As2S2Se (#109) by rev-vdW-DF2 -> atomic volume 27.0 Å3/atom
body-centered tetragonal indium metal by r2SCAN -> atomic volume 26.7 Å3/atom; vs expt.: volume = 25.49 Å³/atom (diffraction)